DFT results

Sc2 Sn1 Te1 (C2/m, no. 12)
functional: PBEsol
remark: doubtful: it relaxed to a cell whose proportions differ from the given one's by over 8%
near-Fermi-level density of states (DOS, window half-width ≈ 0.4 eV): 0.355 states/eV per atom
highest Gamma-point phonon wavenumber of the calculated cell: 224.1 cm-1

Al1 Ga4 In1 N4 P1 Sb1 (Cm, no. 8)
functional: optB86b-vdW
near-Fermi-level density of states (DOS, window half-width ≈ 0.4 eV): 0.202 states/eV per atom

Ag1 Cu1 N2 Ti4 Zr2 (I4/mmm, no. 139)
functional: r²SCAN
near-Fermi-level density of states (DOS, window half-width ≈ 0.4 eV): 0.720 states/eV per atom
highest Gamma-point phonon wavenumber of the calculated cell: 640.9 cm-1

Ni2Al3 (I4/mmm)
functional: PBEsol
near-Fermi-level density of states (DOS, window half-width ≈ 0.4 eV): 0.276 states/eV per atom

HfTi2C3 (P-3m1)
functional: HSE06
near-Fermi-level density of states (DOS, window half-width ≈ 0.4 eV): 0.079 states/eV per atom
arithmetic mean of the Voigt and Reuss shear moduli: 85.05 GPa
Hill-averaged Young's modulus: 223.9 GPa
single-crystal elastic constant C11: 264.6 GPa
single-crystal elastic constant C12: 206.8 GPa
single-crystal elastic constant C13: 93.37 GPa

Nb2 Pt1 S8 Ti1 (P3m1, no. 156), (0001) in-plane biaxial strain of -1.2%
functional: GFN1-xTB (tight binding)
remark: doubtful: it relaxed to a cell whose proportions differ from the given one's by over 8%
near-Fermi-level density of states (DOS, window half-width ≈ 0.4 eV): 0.983 states/eV per atom
E_strained − E_unstrained: 1.257 meV per atom
direction-averaged in-plane stress σ_ip (positive for tension): -1.200 GPa

Rh1 S2 Te1 (C2/m, no. 12)
functional: optB86b-vdW
near-Fermi-level density of states (DOS, window half-width ≈ 0.4 eV): 0.328 states/eV per atom

HfTiAuCu (P4mm)
functional: BEEF-vdW
near-Fermi-level density of states (DOS, window half-width ≈ 0.4 eV): 0.573 states/eV per atom

Cr10MnCu (C2/m)
functional: PBEsol
near-Fermi-level density of states (DOS, window half-width ≈ 0.4 eV): 0.944 states/eV per atom
spin polarization P close to the Fermi level: 4.11 %
arithmetic mean of the Voigt and Reuss shear moduli: 117.4 GPa
Hill-averaged Young's modulus: 298.8 GPa
maximum spin magnetic moment on a single atom: 0.469 Bohr magnetons
alloy formation enthalpy from the Cmmm parent compounds Cr₅Cu and Cr₅Mn: 5.644 meV per atom

Au1 Cu2 In1 Sn2 (P4̄m2, no. 115)
functional: HSE06
near-Fermi-level density of states (DOS, window half-width ≈ 0.4 eV): 0.276 states/eV per atom
highest Gamma-point phonon wavenumber of the calculated cell: 185.2 cm-1
alloy formation enthalpy from the P42/mmc parent compounds CuInSn and CuAuSn: -9.067 meV per atom

tetragonal diiron boride (I4/mcm, no. 140)
functional: HSE06
near-Fermi-level density of states (DOS, window half-width ≈ 0.4 eV): 0.310 states/eV per atom
spin polarization P close to the Fermi level: -21.07 %
maximum spin magnetic moment on a single atom: 2.940 Bohr magnetons
experiment: ordered moment 1.9 μB (tetragonal CuAl2-type, for Fe)

N6 Nb4 V1 Zr1 (R3, no. 146)
functional: optB86b-vdW
near-Fermi-level density of states (DOS, window half-width ≈ 0.4 eV): 0.330 states/eV per atom

Rh1 Sn2 (Fm3̄m, no. 225)
functional: HSE06
remark: doubtful
near-Fermi-level density of states (DOS, window half-width ≈ 0.4 eV): 0.380 states/eV per atom

Al2 In1 S2 Se2 (Cm, no. 8)
functional: PBEsol
near-Fermi-level density of states (DOS, window half-width ≈ 0.4 eV): 0.210 states/eV per atom
arithmetic mean of the Voigt and Reuss shear moduli: 34.63 GPa
Hill-averaged Young's modulus: 86.82 GPa
highest Gamma-point phonon wavenumber of the calculated cell: 338.0 cm-1
VRH Poisson's ratio: 0.254
polycrystalline P-wave velocity: 4.769 km/s

Ta5Rh (P4/mmm)
functional: PBEsol
near-Fermi-level density of states (DOS, window half-width ≈ 0.4 eV): 0.817 states/eV per atom

ordered TiGe₀.₂₅Si₁.₇₅ (P4mm, no. 99), at the lattice parameters of W₄GeSi₇
functional: PBEsol
near-Fermi-level density of states (DOS, window half-width ≈ 0.4 eV): 0.867 states/eV per atom